{"compound": "MnP-type VS", "system": "-0.5% (001) biaxial strain", "method": "GGA-PBEsol", "lattice constant a [Å]": 5.741, "lattice constant b [Å]": 3.134, "lattice constant c [Å]": 5.742, "density [g/cm³]": 5.336, "mean distance to the nearest neighbour [Å]": 2.301, "shortest distance from S to its first shell of neighbours [Å]": 2.301, "expt.": "VS (Pnma): a = 5.854, b = 3.31, c = 5.825 Å (diffraction, on the paper's own axes); unstrained VS (phase not stated): density = 4.89 g/cm³ (specific gravity)"}
{"compound": "Y4FeRuNi2", "space_group": "I4/mmm", "system": "-0.75% biaxial strain in the (110) plane", "method": "r²SCAN", "lattice constant a [Å]": 4.782, "lattice constant c [Å]": 13.21, "density [g/cm³]": 6.926, "mean distance to the nearest neighbour [Å]": 2.897, "shortest distance from Fe to its first shell of neighbours [Å]": 2.896, "longest distance from Fe to its first shell of neighbours [Å]": 2.896}
{"compound": "ZnCu₂I₄", "space_group": "I4̄2m", "method": "r²SCAN", "lattice constant a [Å]": 6.072, "lattice constant c [Å]": 11.91, "density [g/cm³]": 5.294, "mean distance to the nearest neighbour [Å]": 2.616, "shortest distance from I to its first shell of neighbours [Å]": 2.613, "longest distance from I to its first shell of neighbours [Å]": 2.632}
{"compound": "InAlO₂", "space_group": "I4mm", "system": "-2% [110] uniaxial strain", "method": "r²SCAN", "lattice constant a [Å]": 3.599, "lattice constant c [Å]": 9.139, "density [g/cm³]": 4.877, "mean distance to the nearest neighbour [Å]": 1.968, "shortest distance from Al to its first shell of neighbours [Å]": 1.884, "longest distance from Al to its first shell of neighbours [Å]": 1.884}
{"compound": "GeSi₃", "space_group": "Cc", "method": "r²SCAN", "lattice constant a [Å]": 9.493, "lattice constant b [Å]": 6.718, "lattice constant c [Å]": 6.718, "density [g/cm³]": 3.437, "mean distance to the nearest neighbour [Å]": 2.343, "β of the conventional cell [°]": 135.0}
{"compound": "Ag₂LiSbS₄", "space_group": "I4̄", "method": "r²SCAN", "lattice constant a [Å]": 5.776, "lattice constant c [Å]": 11.17, "density [g/cm³]": 4.212, "mean distance to the nearest neighbour [Å]": 2.421}
{"compound": "Fe₂Pb₂OS₂F₂", "space_group": "I4/mmm", "system": "P = 2 GPa", "method": "r²SCAN", "lattice constant a [Å]": 3.974, "lattice constant c [Å]": 18.36, "density [g/cm³]": 7.381, "mean distance to the nearest neighbour [Å]": 2.352, "shortest distance from Fe to its first shell of neighbours [Å]": 1.987, "longest distance from Fe to its first shell of neighbours [Å]": 1.987}
{"compound": "Mg₄BaGe₂Si", "space_group": "P4/mmm", "method": "GGA-PBEsol", "lattice constant a [Å]": 4.599, "lattice constant c [Å]": 8.649, "density [g/cm³]": 3.703, "mean distance to the nearest neighbour [Å]": 2.790}
{"compound": "AlIrRuZr", "space_group": "Imm2", "method": "r²SCAN", "lattice constant a [Å]": 4.442, "lattice constant b [Å]": 4.443, "lattice constant c [Å]": 6.282, "density [g/cm³]": 11.02, "mean distance to the nearest neighbour [Å]": 2.720, "mean distance from Al to its 8 nearest neighbours [Å]": 2.720}
{"compound": "GaInScN₃", "space_group": "P3m1", "system": "+0.75% [0001] uniaxial strain", "method": "r²SCAN", "lattice constant a [Å]": 3.173, "lattice constant c [Å]": 7.736, "density [g/cm³]": 6.684, "mean distance to the nearest neighbour [Å]": 2.218, "shortest distance from In to its first shell of neighbours [Å]": 2.299, "longest distance from In to its first shell of neighbours [Å]": 2.317}
{"compound": "Al₂In₂P₃As", "space_group": "P4̄m2", "method": "HSE", "lattice constant a [Å]": 4.052, "lattice constant c [Å]": 11.48, "density [g/cm³]": 3.978, "mean distance to the nearest neighbour [Å]": 2.460, "shortest distance from Al to its first shell of neighbours [Å]": 2.398, "longest distance from Al to its first shell of neighbours [Å]": 2.409}
{"compound": "V₂YLaO₈", "space_group": "I4̄m2", "method": "r²SCAN", "lattice constant a [Å]": 7.303, "lattice constant c [Å]": 6.412, "density [g/cm³]": 4.445, "mean distance to the nearest neighbour [Å]": 1.823, "shortest distance from La to its first shell of neighbours [Å]": 2.415, "longest distance from La to its first shell of neighbours [Å]": 2.540}
{"compound": "AlSb", "space_group": "P4₂/mnm", "system": "-0.5% [110] uniaxial strain", "method": "r²SCAN", "lattice constant a [Å]": 7.517, "lattice constant c [Å]": 4.390, "density [g/cm³]": 3.983, "mean distance to the nearest neighbour [Å]": 2.662, "shortest distance from Al to its first shell of neighbours [Å]": 2.661, "longest distance from Al to its first shell of neighbours [Å]": 2.695, "expt.": "unstrained AlSb (cubic, F-43m): density = 4.26 g/cm³ (298 K)"}
{"compound": "Sn₂ScLiO₆", "space_group": "R3", "system": "-2.4% [0001] uniaxial strain", "method": "HSE", "lattice constant a [Å]": 5.325, "lattice constant c [Å]": 13.79, "density [g/cm³]": 5.671, "mean distance to the nearest neighbour [Å]": 2.033, "shortest distance from Li to its first shell of neighbours [Å]": 2.069, "longest distance from Li to its first shell of neighbours [Å]": 2.069}
{"compound": "SbOBr", "space_group": "P4/nmm", "method": "r2SCAN+D3(BJ)", "lattice constant a [Å]": 3.794, "lattice constant c [Å]": 8.226, "density [g/cm³]": 6.104, "mean distance to the nearest neighbour [Å]": 2.532}
{"compound": "Zr2CN", "space_group": "Pnnm", "method": "r²SCAN", "lattice constant a [Å]": 5.561, "lattice constant b [Å]": 5.597, "lattice constant c [Å]": 3.232, "density [g/cm³]": 6.882, "mean distance to the nearest neighbour [Å]": 2.315}
{"compound": "AgAlS2", "space_group": "P3m1", "system": "-1.5% biaxial strain in the (0001) plane", "method": "r²SCAN", "lattice constant a [Å]": 3.464, "lattice constant c [Å]": 6.906, "density [g/cm³]": 4.603, "mean distance to the nearest neighbour [Å]": 2.398, "shortest distance from Ag to its first shell of neighbours [Å]": 2.423, "longest distance from Ag to its first shell of neighbours [Å]": 2.706, "expt.": "unstrained AgAlS2 (chalcopyrite, I-42d): density = 3.94 g/cm³; unstrained AgAlS2 (P3m1): a = 3.5, c = 6.84 Å (diffraction)"}
{"compound": "PtPdSr₂As₂", "space_group": "Pc", "method": "r²SCAN", "lattice constant a [Å]": 6.103, "lattice constant b [Å]": 6.106, "lattice constant c [Å]": 8.097, "density [g/cm³]": 7.445, "mean distance to the nearest neighbour [Å]": 2.749, "β of the conventional cell [°]": 112.1}
{"compound": "Ni₂IrNb₃", "space_group": "P4/mmm", "method": "r²SCAN", "lattice constant a [Å]": 2.789, "lattice constant c [Å]": 11.36, "density [g/cm³]": 11.05, "mean distance to the nearest neighbour [Å]": 2.720, "mean distance from Nb to its 12 nearest neighbours [Å]": 2.753}
{"compound": "Na₂K₃RbAs₂", "space_group": "P3m1", "system": "-2% [112̄0] uniaxial strain", "method": "HSE", "lattice constant a [Å]": 5.359, "lattice constant c [Å]": 10.86, "density [g/cm³]": 2.482, "mean distance to the nearest neighbour [Å]": 3.279, "shortest distance from As to its first shell of neighbours [Å]": 3.045, "longest distance from As to its first shell of neighbours [Å]": 3.131}
{"compound": "Bi₃SbS₃Te₃", "space_group": "Pm", "system": "-1.6% [010] uniaxial strain", "method": "r2SCAN+D3(BJ)", "lattice constant a [Å]": 7.232, "lattice constant b [Å]": 4.090, "lattice constant c [Å]": 10.41, "density [g/cm³]": 6.826, "mean distance to the nearest neighbour [Å]": 2.893, "shortest distance from Sb to its first shell of neighbours [Å]": 2.678}
{"compound": "Cd4Hg2S3TeSe2", "space_group": "Cm", "system": "-2.4% biaxial strain in the (001) plane", "method": "r²SCAN", "lattice constant a [Å]": 21.80, "lattice constant b [Å]": 4.210, "lattice constant c [Å]": 7.187, "density [g/cm³]": 6.205, "mean distance to the nearest neighbour [Å]": 2.564, "shortest distance from Te to its first shell of neighbours [Å]": 2.755}
{"compound": "AlAgPdHf", "space_group": "F4̄3m", "system": "P = 20 GPa", "method": "r²SCAN", "lattice constant a [Å]": 6.245, "density [g/cm³]": 11.45, "mean distance to the nearest neighbour [Å]": 2.704, "shortest distance from Hf to its first shell of neighbours [Å]": 2.704, "longest distance from Hf to its first shell of neighbours [Å]": 2.704, "change in volume [%]": -9.925}
{"compound": "ZrSe₂", "space_group": "R3̄m", "method": "r2SCAN+D3(BJ)", "lattice constant a [Å]": 3.789, "lattice constant c [Å]": 18.98, "density [g/cm³]": 5.260, "mean distance to the nearest neighbour [Å]": 2.690, "shortest distance from Zr to its first shell of neighbours [Å]": 2.690, "longest distance from Zr to its first shell of neighbours [Å]": 2.690, "expt.": "ZrSe2 (P-3m1): density = 5.47 g/cm³"}
{"compound": "SnMo2S5Se", "space_group": "Cm", "system": "-2% biaxial strain in the (001) plane", "method": "r2SCAN+rVV10", "lattice constant a [Å]": 13.49, "lattice constant b [Å]": 3.275, "lattice constant c [Å]": 8.810, "density [g/cm³]": 5.010, "mean distance to the nearest neighbour [Å]": 2.453, "shortest distance from Mo to its first shell of neighbours [Å]": 2.368}
{"compound": "2H-AlCuO₂", "space_group": "P6₃/mmc", "system": "-4.5% [11̄00] uniaxial strain", "method": "r²SCAN", "lattice constant a [Å]": 2.756, "lattice constant c [Å]": 11.37, "density [g/cm³]": 5.290, "mean distance to the nearest neighbour [Å]": 1.856, "shortest distance from Al to its first shell of neighbours [Å]": 1.853, "longest distance from Al to its first shell of neighbours [Å]": 1.903, "expt.": "unstrained AlCuO2 (delafossite, 2H, P63/mmc): a = 2.863, c = 11.314 Å; unstrained AlCuO2 (rhombohedral, R-3m): density = 5.104 g/cm³ (X-ray)"}
{"compound": "HgCd3O4", "space_group": "Pmmm", "method": "r²SCAN", "lattice constant a [Å]": 3.361, "lattice constant b [Å]": 4.723, "lattice constant c [Å]": 6.739, "density [g/cm³]": 9.344, "mean distance to the nearest neighbour [Å]": 2.348, "shortest distance from Hg to its first shell of neighbours [Å]": 2.361}
{"compound": "Ir7Al", "space_group": "Fm-3m", "method": "r²SCAN", "lattice constant a [Å]": 7.670, "density [g/cm³]": 20.21, "mean distance to the nearest neighbour [Å]": 2.712}
{"compound": "Hf₂BiNaO₆", "space_group": "R3", "system": "+2% [112̄0] uniaxial strain", "method": "r²SCAN", "lattice constant a [Å]": 5.703, "lattice constant c [Å]": 14.23, "density [g/cm³]": 8.408, "mean distance to the nearest neighbour [Å]": 2.112, "shortest distance from Na to its first shell of neighbours [Å]": 2.483, "longest distance from Na to its first shell of neighbours [Å]": 2.619}
{"compound": "NiTiC", "space_group": "P6̄2m", "method": "r²SCAN", "lattice constant a [Å]": 5.630, "lattice constant c [Å]": 3.157, "density [g/cm³]": 6.817, "mean distance to the nearest neighbour [Å]": 2.178}
{"compound": "Ti3Ir2Pt", "space_group": "P4/mmm", "system": "+2.4% biaxial strain in the (001) plane", "method": "r²SCAN", "lattice constant a [Å]": 2.957, "lattice constant c [Å]": 10.51, "density [g/cm³]": 13.06, "mean distance to the nearest neighbour [Å]": 2.710, "shortest distance from Pt to its first shell of neighbours [Å]": 2.789, "longest distance from Pt to its first shell of neighbours [Å]": 2.957}
{"compound": "KSnAlF6", "space_group": "P1", "method": "GGA-PBEsol", "remark": "doubtful", "lattice constant a [Å]": 5.011}